Computed values

Nb3Cr2N5 in C2/m; HSE; calculated electronic band gap: 0.0 eV
BaPbHfZrO6 in Pmmm; GGA-PBE; calculated electronic band gap: 3.4 eV
HfPtSe4 in C2/m, #12; r²SCAN+D3(BJ); calculated electronic band gap: 0.2 eV
TiOBr2 in P4/mmm, #123; GW (G0W0 from PBE); calculated electronic band gap: 2.0 eV
Ba3TaTi2O9 in P4/mmm, #123, -1.5% uniaxial strain along [110]; GGA-PBE; calculated electronic band gap: 0.0 eV
Fe7Co4Pt3 in P4/mmm, #123; GGA-PBEsol; calculated electronic band gap: 0.0 eV
Sn2HfRuO6 in Fm-3m, #225, on the lattice of Pb2HfRuO6; GGA-PBE; calculated electronic band gap: 0.0 eV
Ba2LaTaO6 in R-3; HSE06@PBE; calculated electronic band gap: 5.4 eV
ordered Si1.5Ge1.5N4 in Pm, #6; PBE0@PBE; calculated electronic band gap: 5.3 eV
Zn4SSe2Te in P3m1, +1.6% biaxial strain in the (0001) plane; GW (G0W0 from PBE); calculated electronic band gap: 1.2 eV
PtCrO2 in C2/m, #12, +3.6% uniaxial strain along [001]; GGA-PBEsol; calculated electronic band gap: 0.0 eV
MgCdPb2O4 in P4mm, #99; TPSS; calculated electronic band gap: 1.2 eV
Ba2BiTaO6 in Pmm2, on the lattice of Pb2BiTaO6; r²SCANh; calculated electronic band gap: 2.6 eV [lab value: Ba2BiTaO6 (R-3): band gap 3.2 eV (film, 40 nm, optical absorption)]
ordered ZnS0.75Se0.25 in P3m1, #156, +1% uniaxial strain along [11-20]; HSE06@PBE; calculated electronic band gap: 2.7 eV
CaOs4Sb12 skutterudite; PBEsol+U; calculated electronic band gap: 0.0 eV
monoclinic ZrO2 in P2_1/c, #14; GW (G0W0 from PBE); calculated electronic band gap: 5.1 eV [lab value: band gap 5.5 eV]